First-principles data

Calculations on MnI2 in P-3m1 with r2SCAN0 yield a volume of 36 Å³ per atom.
Calculations on monoclinic Sm2O3 with r2SCAN yield a volume of 15 Å³ per atom. When Sm2O3 (C2/m) is measured, the volume is 14.97 Å³/atom (diffraction).
With r2SCAN+D3, we obtain for geikielite (MgTiO3) a volume of 10 Å³ per atom. When MgTiO3 (R-3) is measured, the volume is 10.26 Å³/atom (diffraction).
With revTPSS, we obtain for KBO2 in #167 a volume of 15 Å³ per atom. When it is measured, the volume is 14.37 Å³/atom (diffraction).
Calculations on B1 RbF with AM05 yield a volume of 23 Å³ per atom. In experiments on it, the volume is 22.43 Å³/atom (diffraction).
With r2SCANh, we obtain for SrO2 in I4/mmm a volume of 14 Å³ per atom. Measurements on it find a volume of 13.76 Å³/atom (diffraction).
Calculations on layered perovskite Sr2Nb2O7 in #36 with revPBE+D3 yield a volume of 14 Å³ per atom. Experimentally, it has a volume of 13.58 Å³/atom (diffraction).
Calculations on NbI5 in P-1 with revPBE+D3 yield a volume of 36 Å³ per atom. In experiments on it, the volume is 37.95 Å³/atom (diffraction).
With vdW-DF3-opt2, we obtain for NiAs-type PtSn in P63/mmc a volume of 20 Å³ per atom. In the lab, PtSn (P63/mmc) shows a volume of 19.81 Å³/atom (diffraction).
With HSEsol, we obtain for filled skutterudite LaRu4P12 a volume of 15 Å³ per atom.
Calculations on Bi3O4Cl in #15 with B3LYP yield a volume of 21 Å³ per atom. Measurements on it find a volume of 18.66 Å³/atom (293 K, diffraction).
Calculations on L12 Zr3Al with r2SCAN yield a volume of 21 Å³ per atom. When Zr3Al (Pm-3m) is measured, the volume is 21.18 Å³/atom (diffraction).
Calculations on B19 TiPd in Pmma with BEEF-vdW yield a volume of 16 Å³ per atom. In experiments on TiPd (Pm-3m), the volume is 16.08 Å³/atom (diffraction).
Calculations on In4Te3 in #58 with HSE06 yield a volume of 33 Å³ per atom. In the lab, In4Te3 (Pnnm) shows a volume of 31.62 Å³/atom (diffraction).
With r2SCANh, we obtain for orthorhombic CuGeO3 a volume of 12 Å³ per atom. As measured, CuGeO3 (Pmma) has a volume of 11.98 Å³/atom (diffraction).
Calculations on FeB-type HfSi with PBE0 yield a volume of 17 Å³ per atom. Measurements on it find a volume of 16.97 Å³/atom (diffraction).